KSbSe2 [P2/c, no. 13] by PET-MAD-S 1.6 (machine-learned potential) -> frequency of the lowest Γ-point optical mode (negative values denote imaginary frequencies) 24.04 cm^-1
MgTe, (110) film, about 12 Å thick, with S for the outermost Te by LDA -> CBM depth below vacuum 4.0 eV
ordered InSe0.5S0.5(100) [Pmn21, no. 31], 4.1 Å thick layer by PBE -> calculated band gap 1.1 eV
ZnSiN2 [P3m1], neutral N vacancy (next to 1 Si), 36-atom cell by PBE+D3(BJ) -> largest single-site spin moment (m_max) 0.242 Bohr magnetons
trigonal Li2ZrF6(10-10), 17.2 Å thick layer by LAK (remark: doubtful: it includes the strain energy of another functional's geometry) -> γ_surf 0.4 J m⁻²
InS [C2/m, no. 12] by r2SCAN+D4 -> mh* (harmonic average over directions) 0.416 m_e
SiCO4 [P1], B substituting for C (site 1 of 2), 1 in 4 by PBEsol -> total spin magnetic moment of the cell 1 Bohr magnetons, largest single-site spin moment (m_max) 0.159 Bohr magnetons
InGaSSe [Cm, no. 8], 2D sheet, 1-layer by rev-vdW-DF2 -> ionisation energy 6.2 eV
Ga3In2Sb5 [R3m] by LDA (remark: doubtful) -> mean density of states in a window of roughly ±0.2 eV centred on EF 0.028 states/eV per atom
C49 TiSi2 [Cmcm, no. 63] by LDA -> lattice constant a 3.493 angstrom, cell parameter along the b axis 13.28 angstrom, c lattice constant 3.534 angstrom, calculated density 4.215 g/cm^3, average nearest-neighbor distance ⟨dNN⟩ 2.470 angstrom, shortest interatomic distance 2.376 angstrom [lab value: density 3.85 g/cm³ (C49, X-ray); TiSi2 (Cmcm): a = 3.55, b = 13.49, c = 3.55 Å (film, X-ray diffraction, on the paper's own axes)]
MoSeTe [P-6m2, no. 187], Cu_{i}×, 24-atom host supercell by r²SCAN -> calculated maximum gap around the Fermi energy 0.514 eV, calculated highest occupied to lowest unoccupied eigenvalue gap 0.000 eV
ordered Sn0.5Si0.5O2(100) [Pmn21, no. 31], 8.9 Å thick layer by PBE -> CBM depth below vacuum 6.0 eV
ordered In0.5Ga0.5As [P-4m2, no. 115], As_{i}×, 24-atom supercell, referenced to the pure elements by PBE (remark: doubtful: it includes the strain energy of another functional's geometry) -> E_f 3.0 eV
K2NbBiO6 [Fm-3m, no. 225], Ta_{Nb}, substitution level 1/4 by HSE06@PBE -> calculated highest occupied to lowest unoccupied eigenvalue gap 1.736 eV
Ni3Fe [I4/mmm, no. 139] by LAK -> mean density of states in a window of roughly ±0.4 eV centred on EF 0.669 states/eV per atom, spin polarization around the Fermi energy -66.77 %, largest single-site spin moment (m_max) 3.187 Bohr magnetons [lab value: Ni3Fe (phase not stated): ordered moment 2.97 μB (for Fe, ordered alloy, order about 0.9 assumed, neutron diffraction)]
Sb4Se3Te3 [Pm], sheet, 1 layer by LDA -> calculated smallest direct gap 0.899 eV